{"compound": "B1 lead sulphide", "method": "G₀W₀@r²SCAN (with r²SCAN's spin-orbit coupling added)", "theoretical least direct gap by G0W0 with spin-orbit coupling [eV]": 0.42, "theoretical excess of the least direct gap over the band gap by G0W0 with spin-orbit coupling [eV]": 0.00}
{"compound": "PdBr2F", "space_group": "Immm", "method": "HSE06+D3", "volume [Å³/atom]": 21.2}
{"compound": "wurtz-stannite CdAg2GeS4", "method": "r²SCAN+rVV10", "shear modulus [GPa]": 15, "Young's modulus [GPa]": 41}
{"compound": "kosmochlor (CrNaSi2O6)", "method": "r²SCAN+U", "density [g/cm³]": 3.59, "energy above competing phases [meV/atom]": -37, "experimental value": "density 3.592 g/cm³ (cosmochlor (clinopyroxene), X-ray density)"}
{"compound": "tetragonal AgZrMg (001) surface", "space_group": "P4/nmm, no. 129", "method": "r2SCAN", "work function [eV]": 3.78}
{"compound": "hexagonal CoHo2C", "space_group": "P6_3/mmc, no. 194", "method": "r2SCAN", "density [g/cm³]": 8.90, "energy above competing phases [meV/atom]": 292, "states at Fermi level [per eV per atom]": 0.30}
{"compound": "rhombohedral AlSe (aluminium monoselenide)", "space_group": "R3m, no. 160", "method": "r2SCAN", "electrons' distance to the next band at their edge [eV]": 1.38, "holes' least distance to the next band, among the states near their edge [eV]": 1.26, "hole mass in the lightest direction [mₑ]": 0.27, "hole mass in the heaviest direction [mₑ]": 4.17, "distance from the holes' edge to the other spin's [eV]": 0.00, "holes' distance to the next band at their edge [eV]": 1.40}
{"compound": "Sc3AgGa2", "space_group": "P-3m1", "system": "(01-12) surface", "method": "r2SCAN", "surface energy [J/m2]": 1.39}
{"compound": "BaSrCuSi", "space_group": "R3m", "system": "(0001) surface", "method": "PBEsol", "surface energy [J/m2]": 0.30}
{"compound": "orthorhombic InScTe3", "space_group": "Cmc2_1, no. 36", "method": "HSE06+D3", "theoretical least direct gap [eV]": 1.14, "theoretical band gap with spin-orbit coupling [eV]": 0.73, "density [g/cm³]": 5.84, "energy above competing phases [meV/atom]": 22}
{"compound": "monoclinic Hf6CN2", "space_group": "C2/m, no. 12", "method": "r2SCAN", "shear modulus [GPa]": 93, "Young's modulus [GPa]": 238}
{"compound": "orthorhombic AlZnSbTe", "space_group": "Pmn2_1, no. 31", "method": "DD-r²SCANH with spin-orbit coupling", "excess of the least direct gap over the band gap by DD-r2SCANH [eV]": 0.04}
{"compound": "orthorhombic NiScP (100) surface", "space_group": "Pnma, no. 62", "system": "nonmagnetic calculation", "method": "r2SCAN", "work function [eV]": 2.56}
{"compound": "hexagonal Ni3Ta4 (10-12) surface", "space_group": "P6/mmm, no. 191", "system": "nonmagnetic calculation", "method": "PBEsol", "surface energy [J/m2]": 2.69}
{"compound": "hexagonal PbHgCa", "space_group": "P6_3/mmc, no. 194", "method": "PBEsol", "energy of formation [eV/atom]": -0.41}
{"compound": "tetragonal AlGa3P4", "space_group": "I-42m, no. 121", "method": "HSE06", "theoretical band gap [eV]": 2.29}
{"compound": "PbSn7", "space_group": "P-43m", "system": "(211) surface", "method": "r2SCAN", "surface energy [J/m2]": 0.69}
{"compound": "ScGa35N36", "space_group": "P3m1", "method": "r²SCANh", "theoretical band gap with spin-orbit coupling [eV]": 3.19, "density [g/cm³]": 6.07, "energy above competing phases [meV/atom]": 16}
{"compound": "CaYAlO4", "space_group": "I4mm", "method": "r2SCAN", "electronic permittivity by r2SCAN": 3.82}
{"compound": "rhombohedral GaZnPS", "space_group": "R3m, no. 160", "method": "QSGW", "least direct gap by QSGW [eV]": 3.44}
{"compound": "cubic Ga2Ti6O", "space_group": "Fm-3m, no. 225", "method": "r2SCAN", "volume [Å³/atom]": 14.7}
{"compound": "cubic Nb31RhN32", "space_group": "Pm-3m, no. 221", "method": "r2SCAN", "density [g/cm³]": 8.30, "energy above competing phases [meV/atom]": 261, "cohesive energy [eV/atom]": 6.63, "states at Fermi level [per eV per atom]": 0.49}
{"compound": "triclinic TiBa15P48", "space_group": "P1, no. 1", "method": "r²SCAN+rVV10", "remark": "the magnetic order is undecided", "net moment [μB/atom]": 0.03}
{"compound": "tetragonal Cd2TeS", "space_group": "I-42d, no. 122", "method": "r²SCAN+rVV10", "theoretical band gap [eV]": 1.18}
{"compound": "Heusler CuAuZn2", "space_group": "Fm-3m", "system": "(110) surface", "method": "r2SCAN", "work function [eV]": 4.80}
{"compound": "monoclinic AlMgLiSe3", "space_group": "Cm, no. 8", "method": "r2SCAN", "density [g/cm³]": 3.38, "energy above competing phases [meV/atom]": 25, "cohesive energy [eV/atom]": 3.72}
{"compound": "orthorhombic WVHf", "space_group": "Imma, no. 74", "method": "r2SCAN", "shear modulus [GPa]": 54, "Young's modulus [GPa]": 148}
{"compound": "HfRuGe", "space_group": "P-62m", "method": "r2SCAN", "net moment [μB/atom]": 0.00}
{"compound": "hexagonal AuMgGd", "space_group": "P-62m, no. 189", "method": "r2SCAN", "volume [Å³/atom]": 23.1, "experimental value": "volume 22.72 Å³/atom (diffraction)"}
{"compound": "CrPd6Te2", "space_group": "I-4m2", "system": "(001) surface", "method": "r2SCAN", "work function [eV]": 4.51}
{"compound": "trigonal CdMg4Te5", "space_group": "P3m1, no. 156", "method": "the study of doping limits (r²SCAN+rVV10, against HSE06's band edges)", "n-type doping limit below the conduction-band bottom [eV]": 0.21}
{"compound": "Ag2HgGeTe4", "space_group": "I-42m", "method": "r²SCAN+rVV10", "energy of formation [eV/atom]": -0.08}